Compound, Space group, measured, Theory, Computed E_gap [eV]
monoclinic C7H8O5, C2/c, -, hybrid DFT (HSE06), 5.4
rhombohedral YScGeSe, R3m, -, hybrid DFT (HSE06), 0.0
Ba2In2O5, I-42m, "Ba2In2O5 (Ima2): optical gap = 2.94 eV (at an unstated temperature, by diffuse reflectance spectroscopy, on a polycrystal)", hybrid DFT (HSE06), 3.0
Ag2SbTe2, P-1, -, hybrid DFT (HSE06), 0.3